First-principles data

At the PBEsol level, AlBN2 [R3m, no. 160] shows a cell parameter a of 2.844 Å, a length of lattice vector c of 27.99 Å, a D_calc of 3.345 g/cm^3, an average distance from each atom to its closest neighbor of 1.654 Å, a d_min(N–first shell) of 1.518 Å and a maximum distance from N to its first-shell neighbors of 1.885 Å.
As measured, unstrained CuRhO2 (R-3m) has a = 3.082, c = 17.094 Å (powder X-ray diffraction at room temperature). According to r²SCAN, 3R-CuRhO2 (-0.8% biaxial strain in the (0001) plane) has a cell parameter a of 3.065 Å, a length of lattice vector c of 17.17 Å, a D_calc of 7.079 g/cm^3, an average distance from each atom to its closest neighbor of 1.888 Å, a d_min(Rh–first shell) of 2.046 Å and a maximum distance from Rh to its first-shell neighbors of 2.046 Å.